CaMgOS in P63mc
functional: DFT (PBEsol)
harmonic average of the effective mass of holes over crystal directions: 0.692 m_0
arithmetic mean of the Voigt and Reuss shear moduli: 36.10 GPa
modulus of elasticity (Hill average): 92.89 GPa
elastic tensor component C11: 120.8 GPa
elastic tensor component C12: 49.25 GPa

AlHf2O6Rb in P4/mmm
functional: MACE-MPA-0 (machine-learned potential)
compression modulus: 146 GPa

BeHg2MgTe4 in P3m1
functional: hybrid DFT (HSE06)
calculated band gap: 0.99 eV

C5N4 in R3c
functional: r2SCAN+D3(BJ)
lowest photon energy hν with α ≥ 10 μm⁻¹: 6.425 eV
R(589 nm): 7.657 %
n at 589 nm: 1.765
imaginary part of the refractive index at 589 nm: 0.000
n at 193 nm: 2.677
imaginary part of the refractive index at 193 nm: 0.143

Mg2N4SiSn in I-42m, uniaxial strain ∥ [001]: +1%
functional: hybrid DFT (HSE06)
strain averaged over the two transverse directions: -0.305 %

CI2OS in P21/c
functional: HSE06+D3(BJ)
compression modulus: 9 GPa

FeNi3Rh3 in I4mm, with the lattice vectors of FeCo3Ni3
functional: DFT (LDA)
calculated band gap: 0.00 eV

Cu3Ga2Pt3 in Pmmm
functional: hybrid DFT (HSE06)
electronic DOS in a window of about ±0.2 eV centered on the Fermi energy: 0.177 states/eV per atom
arithmetic mean of the Voigt and Reuss shear moduli: 69.63 GPa
modulus of elasticity (Hill average): 185.1 GPa
isotropic Poisson ratio (VRH): 0.329
longitudinal acoustic velocity (polycrystalline average): 4.448 km s⁻¹
transverse acoustic velocity vT in polycrystalline form: 2.244 km s⁻¹

delafossite CuAlO2 in R-3m, -1% uniaxial strain along [0001]
functional: LAK
calculated band gap: 2.33 eV

AsPZn in I212121
functional: hybrid DFT (HSE06)
remark: doubtful: it includes the strain energy of another functional's geometry
formation enthalpy: -0.18 eV/atom

Cu4RuTa in F-43m
functional: hybrid DFT (HSE06)
electronic DOS in a window of about ±0.2 eV centered on the Fermi energy: 0.461 states/eV per atom

CuIrNb2Ti2 in P4/mmm, with the lattice vectors of Zr2Ti2IrCu
functional: DFT (PBEsol)
electronic DOS in a window of about ±0.2 eV centered on the Fermi energy: 1.126 states/eV per atom

Fe6Ge6U in P6/mmm
functional: rVV10
net spin moment: 0.89 Bohr magnetons per atom

Cl6Na2Os in R-3
functional: hybrid DFT (HSE06)
net spin moment: 0.22 Bohr magnetons per atom

WZ AlAs, uniaxial strain ∥ [0001]: -1%
functional: GFN1-xTB (tight binding)
V/N: 21.6 Å3/atom
measured: unstrained AlAs (F-43m): volume 22.67 Å³/atom (diffraction)

NbTa6W5 in Immm, under biaxial strain of -0.5% in the (001) plane
functional: hybrid DFT (HSE06)
V/N: 16.8 Å3/atom

Ag2LiSbSe4 in I-4
functional: DFT (PBEsol)
formation enthalpy: -0.28 eV/atom

InMn2N in P63/mmc
functional: hybrid DFT (HSE06)
remark: not the ground state
net spin moment: 1.67 Bohr magnetons per atom

CoMoPd2 in P4/mmm
functional: EAM (force field)
lowest zone-centre optic mode frequency (negative when imaginary): 116.0 cm⁻¹

HfO8P2Sr in P-3
functional: HSE12
calculated direct gap Eg,dir: 6.667 eV
median photon energy of the optical transitions: 13.37 eV

HfS3SeZr in Cm
functional: r2SCAN+D3(BJ)
ρ: 5.302 g/cm³
mean nearest-neighbour (NN) spacing: 2.559 Å
lattice parameter a: 24.67 Å
cell parameter along the b axis: 3.675 Å
c lattice constant: 6.362 Å
β (conventional cell): 104.9 degrees

C4SO7 in R3
functional: HSE06+BSE
lowest direct exciton binding energy: 0.904 eV
lowest bright exciton energy: 2.872 eV
index of refraction n at a wavelength of 589 nm accounting for electron-hole attraction: 2.534

ordered Sc4.5Al1.5N in P-3m1, external pressure of 4 GPa
functional: MACE-MPA-0 (machine-learned potential)
V/N: 17.9 Å3/atom

BrHILu in P-3m1
functional: PET-MAD-S 1.6+D3(BJ) (machine-learned potential)
lowest zone-centre optic mode frequency (negative when imaginary): 17.48 cm⁻¹